First-principles data

We ran PBEsol on Ge1 O6 Sr1 Ti2 (space group P4/mmm) and found that its volume per atom is 11.5 Å³/atom.

We ran PET-OMAD-S (machine-learned potential) on Ba4Ta2O9 (space group P63/m) (-2.4% biaxial strain in the (0001) plane) and found that its minimum optical phonon frequency ω_min at the Γ point (imaginary modes negative) is 31.66 1/cm.

We ran r2SCAN on Mo1 S2 Se2 W1 (space group P-6m2) and found that its calculated E_g^dir is 0.780 eV. As measured, Mo1 S2 Se2 W1 (alloy, P63/mmc) has an optical gap of 1.74 eV (nanostructure, UV-Vis absorbance).

When ZnGeN2 (space group P3m1) (+0.8% biaxial strain in the (10-10) plane) is calculated with revPBE+D3(BJ), the calculated band gap is 0.00 eV. In the lab, unstrained ZnGeN2 (Pna21) shows a band gap of 3.2 eV.

We ran r2SCAN on Al2 Ni1 Pt1 (space group P4/mmm) (applied [010]–[001] shear of +1.12%) and found that its electronic density of states near the Fermi level (within about 0.2 eV) is 0.363 states/eV per atom, its average Fermi velocity is 7.925 10⁵ m/s, its strain energy per atom is 0.567 meV per atom and its τ_shear is 1.224 GPa.

When zinc telluride (uniaxially strained by +1.6% along [001], zero transverse strain) is calculated with PBE (remark: doubtful), the average high-frequency dielectric constant is 9.238. In the lab, unstrained ZnTe (sphalerite, F-43m) shows an electronic permittivity of 7.28.

When In4 S1 Se3 (space group P3m1) ((0001) plane strained biaxially by +1.5%) is calculated with PBE+D3(BJ), the calculated E_g^dir is 0.225 eV.

When a nanosheet of tungsten ditelluride is calculated with PBEsol, the nearest-neighbor distance averaged over all atoms is 2.708 angstrom, the thickness excluding van der Waals radii is 3.620 angstrom, the lattice constant a is 3.489 angstrom and the average distance from the Te site to its 3 nearest neighbors is 2.708 angstrom.

When bcc iron (space group Im-3m) is calculated with WC, the electronic density of states near the Fermi level (within about 0.2 eV) is 0.971 states/eV per atom, the average Fermi velocity is 4.018 10⁵ m/s, the degree of spin polarisation around E_F is 46.60 % and the maximum atom-resolved spin moment is 2.198 μB. Experiment gives Fe (Im-3m) an ordered moment of 2.2 μB (for Fe, neutron scattering).

We ran LDA on TiSnS3Se (space group P3m1) and found that its volume per atom is 20.3 Å³/atom.

When Ge3 Si5 (space group Pmm2) (+4.5% equibiaxial strain in (001), other strain components zero) is calculated with HSE06 (remark: doubtful: the step to a band edge, which was taken from another method's bands, may not hold here), the calculated band gap is 0.78 eV.

When C1 Si1 Ta1 (space group P3_212) is calculated with PBE, the volume per atom is 12.1 Å³/atom.

We ran revTPSS on Pd1 Pt1 Sb1 Sn1 (space group P3m1) (in the PdPtSbBi lattice) and found that its electronic density of states near the Fermi level (within about 0.2 eV) is 0.463 states/eV per atom and its average Fermi velocity is 7.072 10⁵ m/s.

We ran RPBE+D3 on Cd1 Hg1 Se4 Zn2 (space group P3m1) (P3m1 ordering, 30% unlike pairs) (remark: doubtful: it includes the strain energy of another functional's geometry) and found that its E_form is -0.48 eV atom⁻¹.

We ran PBE on defect chalcopyrite CdIn2Se4 (space group I-4) and found that its electron band mass is 0.12 m_0. As measured, CdIn2Se4 (phase not stated) has an electron mass of 0.15 m_e (approximate, thermoelectric power).

When As1 In2 P1 (space group P3m1) (-0.5% strain applied along the [0001] axis) is calculated with HSE06@PBE, the calculated E_g^dir is 0.815 eV.

We ran r2SCAN on Ge5 S1 Se4 (space group Immm) and found that its volume per atom is 21.6 Å³/atom.

When AuBe5-type ZrNi5 (space group F-43m) ((111) plane strained biaxially by -2.4%) is calculated with PBE, the calculated band gap is 0.00 eV. In experiments on unstrained ZrNi5 (AuBe5 type, F-43m), the band gap is 0 eV (a metal, no gap).

We ran optB88-vdW on Ge1 O3 Sn1 (space group Amm2) and found that its electron band mass is 0.39 m_0.

We ran PBE on W3ReSe8 (space group P-6m2) and found that its maximum atom-resolved spin moment is 0.002 μB.

When Al1 As2 Ga2 N1 (space group Imm2) is calculated with PET-OMat-S (machine-learned potential), the Debye characteristic temperature from elastic data is 397.1 K.

When Mo1 S2 Te2 W1 (space group P3m1) ((0001) plane strained biaxially by +4.5%) is calculated with PET-OMat-S+D3(BJ) (machine-learned potential), the minimum optical phonon frequency ω_min at the Γ point (imaginary modes negative) is 25.42 1/cm.

We ran PW91 on Cr1 N2 Ta1 (space group P-6) and found that its volume per atom is 10.4 Å³/atom.

We ran PBE on Co3 Ni1 Si8 (space group R-3m) ((0001) plane strained biaxially by +2%) and found that its strain perpendicular to the (0001) plane is -1.342 %.

We ran LDA (VWN) on Be2 Bi1 Cl1 (space group P3m1) and found that its electronic density of states near the Fermi level (within about 0.2 eV) is 0.181 states/eV per atom.

We ran PET-OMAD-S (machine-learned potential) on Al3 Ga3 In2 N8 (space group Pm) ((100) plane strained biaxially by -0.5%) and found that its strain energy per atom is 0.564 meV per atom and its mean in-plane stress σ_∥ (positive = tensile) is -1.470 GPa.

When Al3 As4 B1 (space group P-43m) is calculated with r2SCAN+D4, the static dielectric constant ε_0 is 10.9.

When Mo1 N2 Nb1 (space group P3m1) (8 GPa) is calculated with PBE, the volumetric strain is -3.423 %.

When L10 NiCu (space group P4/mmm) is calculated with revPBE, the volume per atom is 11.6 Å³/atom.

We ran MS2 on CuPt-ordered InAlP2 and found that its total energy with respect to the P3m1 configuration with 17% unlike-atom pairs is -3.937 meV per atom.

When PtNi3Al4 (space group R3) is calculated with LDA, the E_form is -0.78 eV atom⁻¹.

We ran r2SCAN on K2FeF5 (space group C2/m) and found that its magnetization M is 0.00 μB per atom.